{"formula": "tetragonal zirconium hafnium carbide (Zr₂HfC₃)", "sg": "I4/mmm", "xc": "DFT-PBEsol", "ρ_calc [g cm⁻³]": 8.744, "nearest-neighbor distance averaged over all atoms [Å]": 2.314, "unit cell dimension a [Å]": 3.288, "unit cell dimension c [Å]": 13.95, "average distance from the Hf site to its 6 nearest neighbors [Å]": 2.320}
{"formula": "Ba2CuO2Cl", "sg": "R-3m", "case": "+1.5% uniaxial strain along [0001]", "xc": "AM05", "energy relative to the unstrained structure [meV/atom]": 0.855, "tension-positive uniaxial stress [GPa]": 0.732}
{"formula": "hexagonal titanium aluminum boride (Ti₂AlB)", "sg": "P6₃/mmc", "xc": "DFT-PBEsol", "ρ_calc [g cm⁻³]": 3.766, "nearest-neighbor distance averaged over all atoms [Å]": 2.354, "unit cell dimension a [Å]": 3.120, "unit cell dimension c [Å]": 13.97, "average distance from the B site to its 6 nearest neighbors [Å]": 2.169}
{"formula": "YNiSb", "sg": "F-43m", "xc": "DFT-PBEsol", "remark": "doubtful: the gap is so narrow that the bands may be inverted", "electron band mass [m₀]": 0.75}
{"formula": "CsCl-type RbI", "sg": "Pm3̄m", "xc": "HSE06@PBE", "calculated minimum direct band gap [eV]": 4.576, "experiment": "RbI (Fm-3m): band gap 5.8 eV"}
{"formula": "rhombohedral strontium nitride (Sr₂N)", "sg": "R3̄m", "xc": "DFT-PBE", "average DOS within approximately ±0.2 eV of the Fermi level [states/eV per atom]": 0.319, "average electron speed at the Fermi level [10⁵ m/s]": 4.710}
{"formula": "O3-NaCoO2", "sg": "R-3m", "case": "at 5 GPa", "xc": "DFT-PBEsol", "remark": "without LO-TO splitting", "highest Γ-point phonon frequency [cm-1]": 594, "experiment": "NaCoO2 (R-3m) at ambient pressure: highest zone-centre phonon 586 cm⁻¹ (powder, Raman scattering)"}
{"formula": "tetragonal hafnium zirconium titanium nitride (HfZrTi₂N₄)", "sg": "P4mm", "xc": "SevenNet-0 (machine-learned potential)", "lowest zone-centre optic mode frequency (negative when imaginary) [cm-1]": 98.94}
{"formula": "tetragonal lanthanum silver antimonide (LaAgSb₂)", "sg": "P4/nmm", "case": "8 GPa", "xc": "DFT (LDA)", "volume [Å3/atom]": 22.7}
{"formula": "tetragonal CuRu₃ intermetallic", "sg": "P4/mmm", "xc": "DFT-PBE", "elastic stiffness constant C13 [GPa]": 197.4, "elastic stiffness constant C33 [GPa]": 304.2, "elastic stiffness constant C44 [GPa]": 163.8, "Poisson's ratio (Voigt–Reuss–Hill average)": 0.288, "polycrystalline longitudinal sound velocity [km/s]": 6.000, "transverse acoustic velocity vT in polycrystalline form [km/s]": 3.272}
{"formula": "cubic ZrNi₂Al intermetallic", "sg": "Fm3̄m", "xc": "DFT (LDA)", "volume [Å3/atom]": 13.5}
{"formula": "cubic potassium hydride (KH)", "sg": "Fm3̄m", "xc": "rSCAN", "electron band mass [m₀]": 0.52}
{"formula": "InAlN2", "sg": "R3m", "case": "+1.5% biaxial strain in the (0001) plane", "xc": "revPBE+D3(BJ)", "directionally averaged hole effective mass (harmonic mean) [m₀]": 0.366}
{"formula": "wurtzite BN", "case": "5 GPa", "xc": "HSE06@PBE", "calculated band gap Eg [eV]": 6.54, "experiment": "BN (hexagonal, P63/mmc) at ambient pressure: band gap 6.4 eV (approximate)"}
{"formula": "Li2O", "sg": "Fm-3m", "xc": "PBEsol+SOC", "calculated minimum direct band gap [eV]": 5.307}
{"formula": "NaCl-type LiH", "xc": "DFT-PBE", "volume [Å3/atom]": 8.1, "experiment": "volume 8.16 Å³/atom (diffraction)"}